compound  space group  measured  theory  remark  result
HfTiN  Pmn2_1  -  SevenNet-l3i5 (machine-learned potential)  -  modulus of rigidity (Hill average) 86.35 GPa; VRH Young's modulus 224.5 GPa
ZnAl2Se2Te2  C2  -  MACE-MPA-0 (machine-learned potential)  -  modulus of rigidity (Hill average) 20.80 GPa; VRH Young's modulus 52.70 GPa
NaI  F-43m  NaI (Fm-3m): shear modulus = 8.59 GPa, Young's modulus = 22 GPa  RPBE  -  modulus of rigidity (Hill average) 2.25 GPa; VRH Young's modulus 6.31 GPa; single-crystal elastic constant C11 12.11 GPa; single-crystal elastic constant C12 10.19 GPa; single-crystal elastic constant C44 3.92 GPa
BaSrTiSnO6  I-4  -  rigid-ion Morse (force field)  doubtful  modulus of rigidity (Hill average) 90.58 GPa; VRH Young's modulus 228.6 GPa; maximum zone-centre vibrational frequency of the computational cell 832.5 cm-1; Poisson's ratio from the Hill-averaged bulk and shear moduli 0.262; speed of sound (longitudinal, polycrystalline) 6.733 km s⁻¹; transverse sound velocity v_t of the polycrystalline aggregate 3.825 km s⁻¹